formula; space group; method; remark; result; measured
C9H10ClFO2S; No. 2; r²SCAN+rVV10; -; mean atomic volume 10.1 Å3/atom; volume = 10.88 Å³/atom (298 K, diffraction)
BaHgBr6; P2/m; r²SCAN+rVV10; -; "shortest Br–Br bond length 2.43 Å; shortest Hg–Br bond length 2.58 Å; shortest Ba–Br bond length 3.27 Å"; -
2H-TaS2; -; r²SCAN+rVV10 shifted to the HSE06 gap; -; "n(E ⊥ c) at 589 nm 2.91; refractive index along the c axis at 589 nm 2.15"; -
CsCrAs2O7; No. 14; r²SCAN+U; -; conduction-band effective mass 4.30 m_0; -
lanthanum rhodium zinc silicide La2Rh3ZnSi4; No. 115; r²SCAN; -; ΔHf -0.92 eV per atom; -
Zr5Al3 intermetallic; No. 193; r²SCAN; -; "4d orbital population per Zr atom (occupied states) 3.1; EF-referenced center of mass of the occupied Zr 4d partial DOS -1.23 eV; 3p orbital population per Al atom (occupied states) 2.4; EF-referenced center of mass of the occupied Al 3p partial DOS -1.72 eV"; -
Sc5NCl8; No. 12; r²SCAN; -; net magnetic moment μ 0.02 Bohr magnetons per atom; -
Ca4Mg intermetallic; No. 87; r²SCAN; -; shortest Ca–Mg bond length 3.45 Å; -
Fe5Rh2Pd2 intermetallic; No. 12; r²SCAN; -; "saturation magnetic polarisation Js 1.71 T; Fermi-level spin polarization -60 %"; -
Ca8Ag2Al intermetallic; No. 12; r²SCAN; elastically unstable; "C11 48.8 GPa; C12 17.7 GPa; C13 14.2 GPa; C22 49.7 GPa; C23 14.6 GPa; C33 41.0 GPa"; -
KRhHCl6; No. 1; r²SCAN+rVV10 shifted to the HSE06 gap; -; "calculated offset of the absorption onset above the band gap 0.12 eV; energy at which direct absorption first reaches 10 per micrometre 1.47 eV; α_direct at λ = 589 nm 21 per μm; maximum theoretical PV efficiency for a 0.5-micrometer-thick absorber (direct absorption only) 29.6 %"; -
lithium cerium bromide LiCeBr5; No. 15; r²SCAN+rVV10; -; calculated Eg (direct) 1.26 eV; -
TiSbS4; No. 10; r²SCAN+rVV10; -; "shortest Ti–S bond length 2.44 Å; shortest Sb–S bond length 2.56 Å"; -
ScFeGeH; No. 129; r²SCAN; -; mean atomic volume 12.6 Å3/atom; -
Y3Pd3Ag2 intermetallic; No. 193; r²SCAN; -; "electric field gradient (EFG) Vzz at silver nuclei -1.48 ×10²¹ V/m²; electric field gradient asymmetry η at the silver nucleus 0.00"; -
Hf2Zn2Ga intermetallic; No. 65; r²SCAN; -; "5d orbital population per Hf atom (occupied states) 3.5; EF-referenced center of mass of the occupied Hf 5d partial DOS -1.99 eV; 3d orbital population per Zn atom (occupied states) 9.9; EF-referenced center of mass of the occupied Zn 3d partial DOS -7.44 eV; 4s orbital population per Ga atom (occupied states) 1.2; EF-referenced center of mass of the occupied Ga 4s partial DOS -6.86 eV"; -